Formula & Symmetry & Functional & Mean atomic volume [Å3/atom] & measured \\
\hline
rhombohedral S8 Tl3 Tm3 U1 & R$\bar{3}$m & r²SCAN+rVV10 & 27 & - \\
hexagonal Cu2 In1 Zr1 & P6$_3$/mmc & DFT-r2SCAN & 17 & Cu2 In1 Zr1 (Fm-3m): volume 16.15 Å³/atom (diffraction) \\
trigonal Ra1 Sr2 Te3 & P$\bar{3}$m1 & r²SCAN+rVV10 & 40 & - \\
hexagonal Au2 La3 Pd3 & P$\bar{6}$2m & DFT-r2SCAN & 24 & - \\
hexagonal Ge2 Si1 Zr6 & P$\bar{6}$2m & DFT-r2SCAN & 20 & - \\
LiBaInF6 & P-31c & DFT-r2SCAN & 16 & - \\
tetragonal Au4 La1 Y1 & P4/mmm & DFT-r2SCAN & 22 & - \\
triclinic Cl6 F2 Sr1 & P$\bar{1}$ & r²SCAN+rVV10 & 24 & - \\
tetragonal Ga3 Ge1 Rh4 Y2 & P$\bar{4}$m2 & DFT-r2SCAN & 18 & - \\
rhombohedral Cl1 K7 N12 & R$\bar{3}$ & DFT-r2SCAN & 21 & - \\
Na2Y2O(BO3)2 & P21/c & DFT-r2SCAN & 11 & volume 11.49 Å³/atom (diffraction) \\
tetragonal Cl1 Na3 & P4/mmm & r²SCAN+rVV10 & 29 & - \\
monoclinic F8 Hg1 Li1 Pd2 & C2/m & DFT-r2SCAN & 13 & - \\
tetragonal Fe1 Mg6 O8 Zn1 & P4/mmm & r²SCAN+U & 9 & - \\
SrPdZn2Al & Imm2 & DFT-r2SCAN & 20 & - \\
hexagonal Al1 Rh1 Zr1 & P$\bar{6}$2m & DFT-r2SCAN & 17 & - \\
orthorhombic Ba2 Sn3 Zn1 & Pmm2 & DFT-r2SCAN & 34 & - \\
cubic K3 O3 Sb1 & P2$_1$3 & DFT-r2SCAN & 21 & volume 20.81 Å³/atom (293 K, diffraction) \\
Ni6GaAl2 & P-3m1 & DFT-r2SCAN & 11 & - \\
tetragonal As2 Hf2 Zr1 & P4/mbm & DFT-r2SCAN & 19 & - \\
AlGeF5 & Immm & DFT-r2SCAN & 13 & - \\
orthorhombic Ga1 Rh6 Zn5 & Cmmm & DFT-r2SCAN & 13 & - \\
CuMgMn3O8 & Cm & r²SCAN+U & 11 & - \\
VMo & Pm-3m & DFT-r2SCAN & 14 & - \\